Computed values

compound & symmetry & case & functional & remark & ω$_{max}$(Γ) [1/cm] & experiment \\
\hline
zinc oxide & - & +2% uniaxial deformation along [1-100], cell otherwise fixed & Tersoff (force field) & without LO-TO splitting & 669 & unstrained ZnO (P63mc): highest zone-centre phonon = 551.7 cm⁻¹ (single crystal, 10 K, inelastic neutron scattering) \\
In$_3$Ga$_2$AlP$_6$ & C222 & - & PBEsol & without LO-TO splitting & 415 & - \\
Li2Mg3As2Se & P4/mmm & - & PET-OMAD-S (machine-learned potential) & without LO-TO splitting & 398 & - \\
WMoS$_2$Se$_2$ & P-6m2 & under biaxial strain of +1% in the (0001) plane & GFN1-xTB (tight binding) & doubtful: it relaxed to a cell whose proportions differ from the given one's by over 8%; without LO-TO splitting & 392 & - \\
TiCu & P4/nmm & -3% biaxial strain in the (001) plane & LDA & without LO-TO splitting & 320 & - \\
copper(I) oxide & Pn-3m & -1.5% [111] uniaxial strain & PBEsol & without LO-TO splitting & 663 & unstrained Cu2O (Pn-3m): highest zone-centre phonon = 79 meV (Γ4- (Γ15-) mode) \\
Bi$_3$GaO$_6$ & R3 & - & PBE & without LO-TO splitting & 540 & - \\
La$_2$FeBiO$_6$ & R-3 & - & PBE & not the ground state; without LO-TO splitting & 527 & - \\
CsN$_2$ & I4/mmm & - & PBEsol & without LO-TO splitting & 1978 & - \\
SnWO$_5$ & Pmc2$_1$ & - & PBE & without LO-TO splitting & 945 & - \\
demicheleite-(Cl) (bismuth sulfochloride) & - & under biaxial strain of +1.5% in the (001) plane & PBE+D3(BJ) & without LO-TO splitting & 292 & - \\
CrMoN2 & P-3m1 & - & PBEsol & without LO-TO splitting & 650 & - \\